PBEsol run on GeBiGaS4 (I-4m2), P = 1.5 GPa finished: volume per atom = 21.3 Å3/atom
PBE run on WN (I4/mmm) finished: volume per atom = 12.3 Å3/atom; vs measured: WN (P-6m2): volume = 10.23 Å³/atom (diffraction)
HSE06@PBE run on ZnRh2O4 (Fd-3m) finished: calculated bandgap energy = 2.67 eV; vs measured: band gap = 2.2 eV (spinel, approximate)
SevenNet-l3i5 (machine-learned potential) run on Sr2TiNbO6 (P4/mmm) finished: lowest optical phonon frequency at Γ (imaginary shown as negative) = 74.80 cm⁻¹
LDA run on Ni4N (Pm-3m), +1% biaxial strain in the (110) plane finished: calculated bandgap energy = 0.00 eV
LAK run on GeSi2 (C2/m) finished: calculated bandgap energy = 0.99 eV
PBEsol run on Pd4Se (P-42_1c), +1% isotropic strain within the (001) plane finished: mean density of states in a window of roughly ±0.2 eV centred on E_F = 0.472 states/eV per atom, energy difference ΔE with respect to the unstrained lattice = 1.319 meV atom⁻¹, average in-plane normal stress (+ tensile, − compressive) = 1.536 GPa
PW91 run on B2 CuZr finished: mean density of states in a window of roughly ±0.2 eV centred on E_F = 1.315 states/eV per atom, mean magnitude of the group velocity on the Fermi surface = 3.071 10⁵ m/s